| Compound | Symmetry | System | Functional | Remark | Result | observed |
|---|---|---|---|---|---|---|
| trigonal BiF$_9$Mn$_2$ | P$\bar{3}$m1 | - | PET-OMat-S (machine-learned potential) | - | B$_0$ 78 GPa | - |
| tetragonal CrHf$_6$Mn$_8$V | I4/mmm | - | DFT-PBEsol | doubtful | frequency of the lowest Γ-point optical mode (negative values denote imaginary frequencies) 47.51 cm⁻¹ | - |
| Ta5Nb5Mn2 | Pmm2 | Pmm2 order with 52% unlike pairs | MACE-MPA-0 (machine-learned potential) | without LO-TO splitting | highest optical phonon frequency at Γ 228 cm⁻¹ | - |
| tetragonal AuFeHfSi$_2$ | I$\bar{4}$m2 | - | WC | - | electronic density of states near the Fermi level (within about 0.2 eV) 0.633 states/eV per atom | - |
| PInO3 | Pnma | - | SevenNet-l3i5 (machine-learned potential) | - | B$_0$ 80 GPa | - |
| kyanite (Al$_2$O$_5$Si) | - | uniaxial strain ∥ [100]: -1.6% | rigid-ion Morse (force field) | - | E$_{strained}$ − E$_{unstrained}$ 2.329 meV/atom; uniaxial stress σ (positive in tension) -5.213 GPa | - |
| tetragonal Li$_2$MgS$_4$Si | I$\bar{4}$2m | - | hybrid DFT (HSE06) | - | volume 20 Å³/atom | - |
| Cr5Fe3 | Cmmm | - | MACE-MPA-0 (machine-learned potential) | - | B$_0$ 173 GPa | - |
| tetragonal CoSc$_2$Sn | P4/mmm | - | DFT-PBEsol | doubtful | net magnetic moment μ 0.1 μB per atom | - |
| orthorhombic titanium orthosilicate | Cmmm | - | DFT (r2SCAN) | without LO-TO splitting | highest optical phonon frequency at Γ 874 cm⁻¹ | - |
| BaBiO3 | Pm-3m | at 6 GPa | OFR2 | - | volume 16 Å³/atom | BaBiO3 (C2/m) at ambient pressure: volume = 16.51 Å³/atom (diffraction) |
| orthorhombic Al$_4$Co$_2$NiRu | Pmm2 | - | HISS | - | electronic density of states near the Fermi level (within about 0.2 eV) 0.272 states/eV per atom; spin polarisation in the vicinity of the Fermi level -18.75 %; maximum site-projected spin moment 1.502 μB | - |
| tetragonal CuInMg$_5$ | P4/mmm | - | MACE-MPA-0 (machine-learned potential) | without LO-TO splitting | highest optical phonon frequency at Γ 237 cm⁻¹ | - |
| tetragonal BaO$_4$PtTl$_2$ | I$\bar{4}$m2 | - | DFT-PBEsol | - | volume 17 Å³/atom | - |
| L12 InPt$_3$ | Pm$\bar{3}$m | uniaxial strain ∥ [110]: -1.6% | DFT (r2SCAN) | - | crystallographic density D$_x$ 18.00 g/cm^3; mean nearest-neighbor separation 2.796 angstrom; shortest Pt–neighbor distance in the first coordination shell 2.796 angstrom; longest center-to-vertex distance in the Pt coordination polyhedron 2.851 angstrom; ⟨ε$_⊥$⟩ 0.556 % | unstrained InPt3 (yixunite, Pm-3m): density = 18.33 g/cm³ |
| tetragonal Pb$_2$SSe | P4/mmm | +1.5% (001) biaxial strain | TPSS | - | calculated lowest direct band-gap energy E$_{dir}$ 0.436 eV | unstrained PbS0.5Se0.5 (alloy, Fm-3m): band gap = 0.33 eV (300 K) |
| tetragonal BiCu$_2$In$_2$Sb | P$\bar{4}$m2 | pressure: 4 GPa | optB88-vdW | - | calculated bandgap energy 0.0 eV | - |
| tetragonal BeMn$_3$Te$_4$ | P$\bar{4}$m2 | - | B1WC | - | maximum site-projected spin moment 4.393 μB | - |
| CrCoGe | P-62m | - | PET-OMat-S (machine-learned potential) | - | volume 13 Å³/atom | CrCoGe (P63/mmc): volume = 12.43 Å³/atom (300 K, diffraction) |
| cubic FeIr$_3$ | Pm$\bar{3}$m | - | OFR2 | - | net magnetic moment μ 0.0 μB per atom | - |
| trigonal CN$_3$Nb$_3$Ti | P3m1 | - | PET-OMAD-S (machine-learned potential) | - | E$_f$ -1.2 eV atom⁻¹ | - |
| MnAu5Ag2 | I4/mmm | - | hybrid DFT (HSE06) | doubtful: it includes the strain energy of another functional's geometry | E$_f$ -0.1 eV atom⁻¹ | - |
| triclinic Cd$_2$HgSTe$_4$Zn$_2$ | P1 | P1 site ordering, fraction of unlike pairs = 67% | LC-ωPBE | doubtful: it includes the strain energy of another functional's geometry | ΔE relative to the C2 configuration -0.868 meV/atom | - |
| monoclinic Mo$_3$Se$_6$TaTe$_2$ | Cm | - | HSE06+D3(BJ) | doubtful: it includes the strain energy of another functional's geometry | E$_f$ -0.6 eV atom⁻¹ | - |
| tetragonal AlCuIrNb | P4$_2$/mmc | - | DFT-PBEsol | - | E$_f$ -0.3 eV atom⁻¹ | - |
| tetragonal PbTa$_3$ | I$\bar{4}$2m | -1.5% (110) biaxial strain | DFT-PBEsol | - | calculated bandgap energy 0.0 eV | unstrained PbTa3 (Pm-3n): band gap = 0 eV (a metal, no gap) |
| hexagonal Ge$_2$Pd$_3$Pt | P$\bar{6}$m2 | - | PET-OMat-S (machine-learned potential) | - | B$_0$ 157 GPa | - |
| tetragonal B$_2$LaTi$_2$ | I4/mmm | - | hybrid DFT (HSE06) | doubtful: it includes the strain energy of another functional's geometry | E$_f$ -0.2 eV atom⁻¹ | - |
| MgTaCo2 | Fm-3m | on the lattice of MgTaRu2 | DFT (r2SCAN) | - | B$_0$ 98 GPa | - |
| hexagonal Ag$_2$Lu | P6/mmm | - | WC | - | electronic density of states near the Fermi level (within about 0.2 eV) 0.626 states/eV per atom; average Fermi velocity 5.789 10⁵ m/s | - |
| tetragonal AuCd$_2$GaSe$_4$ | I$\bar{4}$2m | - | DFT (r2SCAN) | - | calculated bandgap energy 0.2 eV | - |
| KBrCl6 | C2/m | +3% shear strain between [100] and [010] | revPBE0 | doubtful: the step to a band edge, which was taken from another method's bands, may not hold here | calculated bandgap energy 4.1 eV | - |